DFT results

Within PBE0@PBE, CdTe (P3m1) is found to have a calculated widest band gap in the vicinity of the Fermi level of 2.326 eV and a calculated gap between the highest occupied and lowest unoccupied levels of 2.326 eV. In experiments on CdTe (F-43m), the band gap is 1.47 eV (300 K). The (11-20) surface plane of ordered In0.6Al0.4P0.6As0.4 (R3m) (film thickness 4.1 Å) was studied in WC, where its IP equals 5.44 eV. BiPt2P3 (P2_1) was studied in PET-OMat-S (machine-learned potential), where its mean atomic volume equals 18.3 Å³/atom. Within PBE, AgHf2 (I4/mmm) is found to have a density of states within about 0.4 eV of the Fermi energy of 0.492 states/eV per atom. Within PET-OMat-S (machine-learned potential), Sn_Ge (next to 3 Ge and 1 Si) in Ge2Si (Pmn2_1) (1 in every 16 substituted) is found to have a ΔE_sub of 0.37 eV. Within PBEsol, Cu_i^{×} in FeNbSb half-Heusler (supercell size: 24 atoms, reference: pure elements) is found to have a defect formation energy of 2.05 eV. Bi2SbAsSe3Te3 (Pm) was studied in PBEsol+D3(BJ) (remark: doubtful: it includes the strain energy of another functional's geometry), where its energy relative to the composition-weighted average of Bi2Sb2Se3Te3 and Bi2As2Se3Te3 in their Pm forms equals -7.036 meV per atom. Within PBEsol, B12AsP (R3m) is found to have a formation energy per atom of -0.22 eV per atom. Within r2SCAN, the (110) surface plane of B1 PbSe (film thickness 11.0 Å) is found to have an IP of 4.61 eV. Within PBE+D3(BJ), Va_Cu^{×} (site 2 of 2) in Cu3Li (Fmmm) (-0.5% biaxial strain in the (110) plane, 32-atom supercell) is found to have a density of states within about 0.4 eV of the Fermi energy of 0.322 states/eV per atom. Within MS2, the (100) surface of NbP2 (C2/m) (15.4 Å film) is found to have a WF of 3.65 eV. Within PBE, the (11-20) surface of TaCu (P-6m2) (7.0 Å film) is found to have a density of states within about 0.2 eV of the Fermi energy of 1.045 states/eV per atom. Within r2SCAN, ordered Hf0.5Zr0.5S3 (Pm) (remark: doubtful: it includes the strain energy of another functional's geometry) is found to have an energy relative to the composition-weighted average of HfS3 and ZrS3 in their P21/m forms of 1.493 meV per atom. A neutral Hf vacancy in Ti2HfCN2 (P-3m1) (24-atom cell, from the pure elements) was studied in LDA, where its defect formation energy equals 4.12 eV. Cs_K in PtK2F6 (P-3m1) (1 in every 12 substituted) was studied in LDA, where its calculated widest band gap in the vicinity of the Fermi level equals 2.296 eV and its calculated gap between the highest occupied and lowest unoccupied levels equals 2.296 eV. Within r2SCAN, Al4InLu3O12 (R3) is found to have a conduction-band effective mass of 0.49 m_e. Within rev-vdW-DF2, NiMnCl2I2 (Cm) is found to have a calculated E_g of 0.00 eV. Within WC, a two-dimensional crystal of BN (P-6m2) (4-layer-thick film) is found to have a calculated E_g^dir of 4.383 eV. Experiment gives BN (hexagonal (layered), P63/mmc) a smallest direct gap of 6.42 eV (film, 300 K, photocurrent excitation spectroscopy). Within r2SCANh, S_Cl in ScCl3 (R-3) (+1.5% (0001) epitaxial strain, dopant fraction 1/24) (remark: doubtful) is found to have a calculated widest band gap in the vicinity of the Fermi level of 2.207 eV. Within WC, In_Pt in a sheet of PtSe2 (25% In doping) is found to have a WF of 5.54 eV. Within SevenNet-l3i5 (machine-learned potential), Va_O^{×} (site 3 of 12) in Ga6AlScO12 (P1) (supercell size: 40 atoms, reference: pure elements) is found to have a defect formation energy of 4.06 eV. The (001) surface plane of NbTa2C3 (Immm) (film thickness 18.9 Å) was studied in r2SCAN, where its WF equals 4.07 eV. The (11-20) surface plane of CuIr (R-3m) (film thickness 6.7 Å) was studied in vdW-DF-cx, where its surface energy per unit area equals 3.10 J m⁻². Al substituting for Si (site 2 of 3) in SnGe2Si3N8 (Pm) (1 in 9) was studied in PBE, where its ΔE_sub equals 0.55 eV. Within LDA, Al4BSb3As2 (Cm) is found to have a calculated E_g of 0.61 eV. The (110) surface plane of NiLaSi (I4_1md) (film thickness 5.8 Å) was studied in r2SCAN, where its surface energy per unit area equals 1.22 J m⁻². Within r2SCANh, Cd_Ga (site 1 of 2) in 2H epsilon-GaSe (1 in every 16 substituted) is found to have a calculated widest band gap in the vicinity of the Fermi level of 1.026 eV and a calculated gap between the highest occupied and lowest unoccupied levels of 0.000 eV. In the lab, undoped GaSe (layered bulk, P-6m2) shows a band gap of 2.1 eV (photoluminescence). α-quartz SiO2 (P3_221) was studied in SevenNet-l3i5 (machine-learned potential), where its mean atomic volume equals 13.4 Å³/atom. In experiments on it, the volume is 12.55 Å³/atom (diffraction). Within r2SCAN, the (110) surface plane of chalcopyrite CdGeAs2 (I-42d) (film thickness 8.4 Å) is found to have an IP of 5.21 eV. Within PET-OMat-S (machine-learned potential), TiGe2O6 (C2/c) is found to have a mean atomic volume of 13.3 Å³/atom. In_As^{×} (next to 3 Ga and 1 In) in Ga2InAs2Sb (P3m1) (supercell of 24 atoms) was studied in LDA, where its average outward movement of the atoms coordinating the defect site equals 0.074 Å and its largest host-atom relaxation distance equals 0.114 Å. Within LDA, the (11-20) surface plane of SnGe4Si (P3m1) (d_slab = 6.2 Å, hydrogen termination) is found to have an electron affinity of 3.60 eV.